Fe2SeTe, sheet | revPBE | magnetic moment: 0.92 μB/atom
Tl2InGaF6 in Fm-3m, No. 225 | rSCAN | calculated minimum direct band gap: 2.200 eV
HfZr2TiO8 in Pmm2 | DFT-LDA | calculated minimum direct band gap: 2.815 eV
rutile-type iridium oxide | r2SCAN meta-GGA | volume: 10.8 Å³ per atom [experimental value: volume = 10.68 Å³/atom (diffraction)]
cubic SrTiO3 in Pm-3m | GW (G₀W₀@PBE) | calculated electronic band gap: 3.40 eV [experimental value: band gap = 3.2 eV (powder, photoelectrochemical photocurrent spectrum)]
NaBa4Sb3O in I4/mcm, No. 140 | GGA-PBE | calculated density: 4.940 g/cm3 | average distance from each atom to its closest neighbor: 2.869 Å | a: 8.688 Å | unit-cell edge length c: 16.99 Å | mean distance between the sodium site and the 4 closest atoms: 3.463 Å
BaSrZr2O6 in Amm2 | GGA-PBE | formation energy from the elements: -3.28 eV per atom
BaZrO3 in I4/mcm, on the lattice of SrZrO3 | GGA-PBEsol | average distance from each atom to its closest neighbor: 2.191 Å | mean distance between the barium site and the 8 closest atoms: 2.799 Å
MoRu3 in Pm-3m | MACE-MPA-0 (machine-learned potential) | longitudinal acoustic velocity (polycrystalline average): 6.700 km/s | speed of sound (shear waves, polycrystal): 3.824 km/s | θ_D from the mean sound velocity: 519.2 K
NiCr3O7 in R-3 | PBE+U | maximum local spin moment: 2.260 μ_B
wurtzite aluminum phosphide | r2SCAN meta-GGA | lowest q = 0 optical phonon frequency ν_opt (minus sign if imaginary): 112.6 cm⁻¹
Mn2PBr in P3m1, No. 156 | rVV10 | magnetic moment: 0.05 μB/atom